Computed values

monoclinic Bi2TaVO8 in P2/c, #13 by r2SCAN => calculated band gap 2.89 eV
rhombohedral ZnIn2GeO6 in R3, #146, -0.8% [0001] uniaxial strain by evGW0@r2SCAN => calculated band gap 3.52 eV
monoclinic C2H6Cd in P21/c, #14 by HSE06+D3 => calculated band gap 4.86 eV
MnGe3S2Te2 in R-3m by revTPSS => calculated band gap 0.29 eV
trigonal VSn3Se5Te3 in P3m1, #156 by r2SCAN+rVV10 => calculated band gap 0.00 eV
monoclinic Zn4SeTe2S in Cm, #8, +1.6% [001] uniaxial strain by DSH => calculated band gap 2.05 eV
monoclinic K2I3Br in C2/m, #12 by r2SCAN => calculated band gap 2.07 eV
cubic perovskite strontium ferrate(IV) in Pm-3m, #221, spin spiral, turn angle 120° by HSE06 => calculated band gap 0.00 eV [experiment: SrFeO3 (Pm-3m): band gap 0.0 eV (film, ellipsometry)]
WSe2 in P-6m2, at 2 GPa by HSEsol => calculated band gap 1.40 eV [experiment: WSe2 (layer-type, P63/mmc) at ambient pressure: band gap 1.2 eV]
monoclinic Ga6PAs5 in Cm, #8, -2% equibiaxial strain in (010) by HSE06@PBE => calculated band gap 1.56 eV
monoclinic LiCe2OsO6 in P21/c, #14 by HSE06 => calculated band gap 1.16 eV
tetragonal In2VAsO8 in I-4, #82 by r2SCAN => calculated band gap 2.71 eV
hexagonal SrPdCu4 in P-6m2, #187, +1.5% equibiaxial strain in (0001) by HSE12s => calculated band gap 0.00 eV
La2Y4Au4ZnAgIn6 in Imm2 by PBEsol => calculated band gap 0.00 eV
monoclinic FeCo2Ge4 in C2/m, #12, +2.4% equibiaxial strain in (001) by PBEsol => calculated band gap 0.00 eV
AuCu3-type YTl3 in Pm-3m, #221 by HSE06 => calculated band gap 0.00 eV [experiment: band gap 0 eV (L1_2, a metal, no gap)]
triclinic C7H6N4S in P-1, #2, pressure: 1 GPa by r2SCAN+D4 => calculated band gap 2.08 eV
trigonal Fe3Pt2Ni in P3m1, #156 by r2SCAN => calculated band gap 0.00 eV
hexagonal SiSn in P63mc, #186 by GW (G0W0@PBE) => calculated band gap 0.56 eV
trigonal Ga5AlP4Sb2 in P3m1, #156 by r2SCAN0 => calculated band gap 1.20 eV
monoclinic americium(II) bromide in P21/c, #14 by WC => calculated band gap 0.53 eV
La3In4Ge2 in C2/m by PBEsol => calculated band gap 0.00 eV
tetragonal Mo2CoPt2CuAl2 in P-4m2, #115, lattice fixed to that of Ti2CoPt2CuAl2 by PBEsol => calculated band gap 0.00 eV
Cs2Pb2AsP in R3m by HSE06 => calculated band gap 0.79 eV
gurimite (barium orthovanadate), -1% equibiaxial strain in (0001) by evGW@r2SCAN => calculated band gap 7.22 eV [experiment: unstrained Ba3V2O8 (R-3m): band gap 3.8 eV (powder, diffuse reflectance)]
rhombohedral MgHg6Te7 in R3m, #160 by PBEsol => calculated band gap 0.00 eV
trigonal SrCoAlO6 in P-31c, #163, lattice fixed to that of SrCoGaO6 by HSE06 => calculated band gap 0.00 eV
triclinic C18H12N2Se2 in P-1, #2, pressure: 4 GPa by HSE06+D3(BJ) => calculated band gap 0.00 eV
hexagonal Pd6SiC2 in P-6, #174, lattice fixed to that of Ti6SiC2 by HSE06 => calculated band gap 0.00 eV
cubic CeSn in Pm-3m, #221 by HSE03 => calculated band gap 0.00 eV
ZnSnGePAs in P1 by HSE03+SOC => calculated band gap 0.29 eV
hexagonal Co5Al in P-62m, #189, pressure: 8 GPa by r2SCAN => calculated band gap 0.00 eV